Simulation summary

crystal	space group	case	expt.	method	remark	result
PbSi5CGe5	P3m1, No. 156	-	-	r2SCAN meta-GGA	-	E_f 0.3 eV per atom
MgBeGe2P4	I-4	-	-	HSE06 hybrid DFT	-	E_f -0.3 eV per atom
copper metagermanate	R3c, No. 161	-	-	SevenNet-l3i5 (machine-learned potential)	-	polycrystalline shear modulus in the Voigt-Reuss-Hill approximation 38.65 GPa; isotropic Young's modulus in the Voigt–Reuss–Hill (VRH) scheme 108.7 GPa; elastic constant C11 300.3 GPa; elastic constant C12 193.6 GPa; elastic constant C13 122.2 GPa; elastic constant C33 271.6 GPa
Ta5Ni	P6_3/mmc, No. 194	-	-	DFT (PBEsol)	-	589 nm reflectivity 60.45 %; refractive index at 589 nm 3.453; refractive index at 193 nm 1.614
Hf2Ni2Au	P4/mbm, No. 127	-	-	SevenNet-l3i5 (machine-learned potential)	without LO-TO splitting	top zone-centre optical mode 265 cm^-1
Fe3Cu2	P-3m1, No. 164	-	-	DFT (PBEsol)	-	density 7.694 g/cc; average nearest-neighbor distance 2.358 angstrom; cell parameter a 3.904 angstrom; cell parameter along the c axis 4.818 angstrom; average distance from the Cu site to its 11 nearest neighbors 2.479 angstrom
C2H2Cl4	P2_1/c, No. 14	-	-	SevenNet-l3i5+D3(BJ) (machine-learned potential)	without LO-TO splitting	top zone-centre optical mode 3125 cm^-1
Cu4LiAl	C2/m	-1% uniaxial strain along [001]	-	DFT-LDA	-	average DOS within approximately ±0.2 eV of the Fermi level 0.291 states/eV per atom
HfPt2Se6	C2/m, No. 12	-	-	HSE06+D3(BJ)	-	computed bandgap energy 1.0 eV
Ca2ZnWO6	I4/m, No. 87	lattice parameters set to Sr2ZnWO6 values	-	HSE06 hybrid DFT	-	computed lowest direct bandgap 4.507 eV; median photon energy hν for optical transitions 8.627 eV
La8Bi2Te4SeS	C2/m, No. 12	-	-	PET-OMat-S (machine-learned potential)	-	volume 33 Å^3/atom
KMgBiI6	P312, No. 149	+0.5% biaxial strain parallel to (0001)	-	r2SCAN meta-GGA	-	volume 44 Å^3/atom
HfTi2Al2N5	R-3m, No. 166	-	-	PET-OMat-S (machine-learned potential)	-	wavenumber of the lowest-lying optical phonon at the Brillouin zone centre (negative if imaginary) 97.23 cm^-1
Pd4Cu3Ag2	Immm	-	-	PET-MAD-S 1.6 (machine-learned potential)	-	polycrystalline shear modulus in the Voigt-Reuss-Hill approximation 38.76 GPa; isotropic Young's modulus in the Voigt–Reuss–Hill (VRH) scheme 106.1 GPa; isotropic Poisson ratio (VRH) 0.368; polycrystalline longitudinal elastic wave velocity vl 4.178 km/s; vt (polycrystal) 1.908 km/s; Debye characteristic temperature from elastic data 263.1 K
monoclinic gallium monotelluride	-	-	volume = 29.94 Å³/atom (diffraction)	DFT-LDA	-	volume 28 Å^3/atom
Ta5WMo6	Immm, No. 71	-	-	BLYP	-	average DOS within approximately ±0.4 eV of the Fermi level 0.609 states/eV per atom